Computed values

Task: estimate the PBE result for the (110) face of cobalt nickel boride CoNi$_3$B$_2$ (No. 42) (3.6 Å film).
Answer: E$_{surf}$ 2.26 J/m2

Q: What does PBE+D3(BJ) give for Bi$_{\mathrm{Te}}$ (next to 3 In and 3 Sb) in a sheet of InSbTe$_3$ (1 in 12)?
A: The E$_{vac}$ − E$_F$ is 4.95 eV.

Q: What does PBE give for the scandium vanadium silicide ScVSi$_2$ (No. 31)?
A: The unit-cell parameter a is 3.627 Å, the b is 6.760 Å, the length of lattice vector c is 5.059 Å, the mass density is 4.072 g cm⁻³, the mean NN distance is 2.492 Å and the shortest interatomic contact is 2.405 Å.

Q: What does PBE+D3(BJ) give for a 2D slab of BiSb$_3$Te$_6$ (No. 8) (3 layers)?
A: The cleaving energy is 0.46 J/m2.

Task: estimate the r²SCAN result for the (010) surface of PtCu2 (Immm) (9.2 Å film).
Answer: E$_{vac}$ − E$_F$ 4.98 eV

Q: What does PBE give for the tantalum vanadium telluride TaVTe$_8$ (No. 89)?
A: The ΔH$_f$ is -0.22 eV atom⁻¹.

Task: estimate the WC result for the lanthanum nickel silicide LaNiSi$_2$ (No. 63).
Answer: calculated energy band gap 0.00 eV

Q: What does LDA give for the iron nickel boride Fe$_3$NiB$_4$ (No. 44)?
A: The density of states within about 0.4 eV of the Fermi energy is 0.585 states/eV per atom, the spin polarization around the Fermi energy is -52.05 % and the largest atomic spin magnetic moment is 1.454 Bohr magnetons.

Task: estimate the MACE-MPA-0+D3(BJ) (machine-learned potential) result for Al$_4$As$_3$PO$_{16}$ (No. 82).
Answer: Debye temperature from elastic constants 342.1 K

Task: estimate the PBE result for the (001) face of Fe-Ni compound Fe$_4$Ni (No. 139) (7.1 Å film).
Answer: calculated energy band gap 0.00 eV

Task: estimate the r²SCAN result for tin antimonide(100) surface (No. 119) (14.9 Å film).
Answer: E$_{vac}$ − E$_F$ 4.25 eV

Q: What does PBE give for HfZrV4H8 (I-4)?
A: The ΔH$_f$ is -0.32 eV atom⁻¹.

Q: What does PBEsol give for bcc tantalum metal(001) surface (11.5 Å film)?
A: The mean NN distance is 2.785 Å, the slab thickness between the outermost nuclei is 9.521 Å and the shortest interatomic contact is 2.737 Å.

Task: estimate the PBEsol result for Sc$_2$GeSiO$_7$ (No. 8) (remark: doubtful).
Answer: unit-cell parameter a 6.477 Å

Q: What does r2SCAN+rVV10 give for Fe substituting for Mo (site 1 of 2) in Mo2V2SeTe7 (P3m1) (25% Fe)?
A: The density of states within about 0.4 eV of the Fermi energy is 0.306 states/eV per atom, the spin polarization around the Fermi energy is 22.82 %, the total magnetization of the cell is 6.299 Bohr magnetons and the largest atomic spin magnetic moment is 2.556 Bohr magnetons.

Task: estimate the PBEsol result for gold monosulfide(10$\bar{1}$0) surface (No. 186) (13.2 Å film).
Answer: E$_{vac}$ − E$_F$ 5.69 eV

Q: What does HSE06@PBE give for O$_{\mathrm{i}}^{0}$ in ordered HfGe$_{0.5}$Si$_{0.5}$O$_4$ (No. 82) (24-atom cell)?
A: The calculated widest DOS gap near the Fermi level E$_F$ is 6.548 eV and the calculated highest occupied to lowest unoccupied eigenvalue gap is 6.548 eV.

Q: What does HSE06 give for CuCrS2 (R3m)?
A: The calculated widest DOS gap near the Fermi level E$_F$ is 1.451 eV, the calculated highest occupied to lowest unoccupied eigenvalue gap is 1.451 eV and the largest atomic spin magnetic moment is 3.119 Bohr magnetons.
Measurements on CuCrS2 (R3m) find an ordered moment of 2.37 μB (for Cr, by neutron diffraction). Measurements on CuCrS2 (R3m) find a band gap of 0.83 eV (nanostructure, UV-vis-NIR absorption).

Q: What does PET-OMat-S (machine-learned potential) give for the (100) face of Ru-Rh compound RuRh$_5$ (No. 12) (11.3 Å film)?
A: The E$_{surf}$ is 2.40 J/m2.

Task: estimate the PBE result for ZrTiSi2 (Pmn21).
Answer: unit-cell parameter a 3.729 Å, b 6.768 Å and length of lattice vector c 5.184 Å

Task: estimate the LDA result for a neutral Pt interstitial in PtGe2 (Pnnm) (24-atom cell).
Answer: density of states within about 0.4 eV of the Fermi energy 0.312 states/eV per atom

Q: What does PET-MAD-S 1.6 (machine-learned potential) give for CuInSSe (No. 156)?
A: The G$_{Hill}$ is 18.87 GPa, the E$_{VRH}$ is 51.41 GPa, the single-crystal elastic constant C11 is 91.50 GPa, the single-crystal elastic constant C12 is 51.99 GPa, the single-crystal elastic constant C13 is 39.32 GPa and the single-crystal elastic constant C33 is 116.7 GPa.

Task: estimate the PBE result for Li$_4$PCl(11$\bar{2}$0) surface (No. 166) (6.3 Å film).
Answer: electron affinity 2.75 eV

Q: What does PET-OMat-S (machine-learned potential) give for the (10$\bar{1}$0) face of tantalum niobium nitride Ta$_2$NbN$_3$ (No. 190) (4.5 Å film)?
A: The E$_{surf}$ is 2.67 J/m2.

Q: What does LDA give for the (010) face of manganese nickel phosphide MnNiP (No. 62) (3.4 Å film)?
A: The E$_{vac}$ − E$_F$ is 4.48 eV.

Task: estimate the LDA result for Ta$_{\mathrm{Nb}}$ in NbSiC$_2$ (No. 186) (1 in 8).
Answer: unit-cell parameter a 3.163 Å, length of lattice vector c 10.96 Å, mean distance between the dopant and its 4 nearest neighbours 2.050 Å and per-atom volume change ΔV/V$_0$ 0.051 %

Task: estimate the rVV10 result for the (001) surface of C49 TiSi2 (Cmcm) (8.9 Å film).
Answer: E$_{vac}$ − E$_F$ 4.61 eV
Measurements on TiSi2 (Fddd) find a work function of 3.95 eV.

Q: What does LDA give for the potassium aluminum telluride KAlTe$_2$ (No. 140)?
A: The calculated energy band gap is 1.49 eV.

Q: What does PBEsol give for Mo$_{\mathrm{Ti}}$ (site 1 of 3) in ordered Zr$_{0.5}$Ti$_{0.5}$N (No. 6) (1 in 6) (remark: doubtful: it includes the strain energy of another functional's geometry)?
A: The ΔE$_{sub}$ is 2.88 eV.

Q: What does PBE+D3 give for a (110) film of Ca (about 14 Å thick, with Mg for the outermost Ca) (remark: doubtful: the cell isn't fully relaxed)?
A: The calculated energy band gap is 0.00 eV.

Q: What does RPBE give for B$_{\mathrm{C}}$ (site 1 of 2) in zirconium aluminum carbide Zr$_5$Al$_2$C$_3$ (No. 12) (1 in 9) (remark: doubtful: it includes the strain energy of another functional's geometry)?
A: The ΔE$_{sub}$ is 1.20 eV.

Q: What does RPBE give for the (010) surface of FeNiB2 (Amm2) (7.1 Å film)?
A: The calculated energy band gap is 0.00 eV.